First-principles data

Formula; Symmetry; System; Theory; Remark; Result; lab value
MoIr5 intermetallic; Cmmm; -; DFT-PBEsol; -; E_form -0.21 eV atom⁻¹; -
1T-hafnium diselenide; P-3m1; external pressure of 3 GPa; HSE06+D3(BJ); -; theoretical minimum direct band gap 1.782 eV; HfSe2 (1T, P-3m1) at ambient pressure: smallest direct gap = 2.02 eV (reflectivity)
TaNi2B2; I4/mmm; -; SevenNet-l3i5 (machine-learned potential); -; minimum optical phonon frequency ω_min at the Γ point (imaginary modes negative) 144.9 cm^-1; -
Sc3GaSe4Te2; C2; -; DFT-PBEsol; -; bulk modulus 42 GPa; -
paramontroseite vanadium dioxide; Pnma; under biaxial strain of -1% in the (001) plane; MACE-MPA-0 (machine-learned potential); without LO-TO splitting; highest phonon wavenumber at q = 0 (without LO–TO splitting) 703 cm^-1; unstrained VO2 (low-temperature phase, P21/c): highest zone-centre phonon = 710 cm⁻¹ (infrared-active, E perpendicular to a_m, infrared spectroscopy)
Li2MgCdBiSb; Pmm2; -; mTASK; -; directional harmonic mean hole mass ⟨1/m_h*⟩⁻¹ 0.207 m_0; -
ThCr2Si2-type SrCo2Si2; -; under biaxial strain of +1% in the (001) plane; MACE-MPA-0 (machine-learned potential); -; minimum optical phonon frequency ω_min at the Γ point (imaginary modes negative) 141.8 cm^-1; -
Cu2SiS3; Cmc2_1; under biaxial strain of +0.75% in the (010) plane; DFT-PBEsol; -; atomic volume 17.2 Å³ per atom; -
NaCuF2; R-3m; -; DFT-PBEsol; -; atomic volume 14.1 Å³ per atom; -
cesium lithium mercury fluoride CsLiHgF6; P3m1; -; DFT-r2SCAN; -; "density 4.298 g/cc; average nearest-neighbor distance 2.062 Å; a-axis length 5.936 Å; Li-site bond length averaged over the 12 nearest neighbours 2.973 Å"; -
Nb5Ni intermetallic; Cmmm; under biaxial strain of -2% in the (001) plane; MACE-MPA-0 (machine-learned potential); -; minimum optical phonon frequency ω_min at the Γ point (imaginary modes negative) 97.11 cm^-1; -
TaVW2 intermetallic; Imm2; -; DFT-HSE06; -; "density of states within about 0.2 eV of the Fermi energy 0.701 states/eV per atom; mean carrier speed at the Fermi energy 5.268 10⁵ m/s"; -
Li3ClI2; Imm2; -; mTASK; -; directional harmonic mean hole mass ⟨1/m_h*⟩⁻¹ 1.250 m_0; -
Zr2Co2Au; Immm; -; DFT-r2SCAN; "doubtful: the cells may be in different spin or electronic states, so their differences needn't come from the stated change; without LO-TO splitting"; highest phonon wavenumber at q = 0 (without LO–TO splitting) 313 cm^-1; -
B3P2N; P3m1; -; DFT-PBEsol; -; theoretical minimum direct band gap 0.959 eV; -
Zr2SSe3; P-3m1; -; DFT-HSE06; -; theoretical E_gap 1.06 eV; -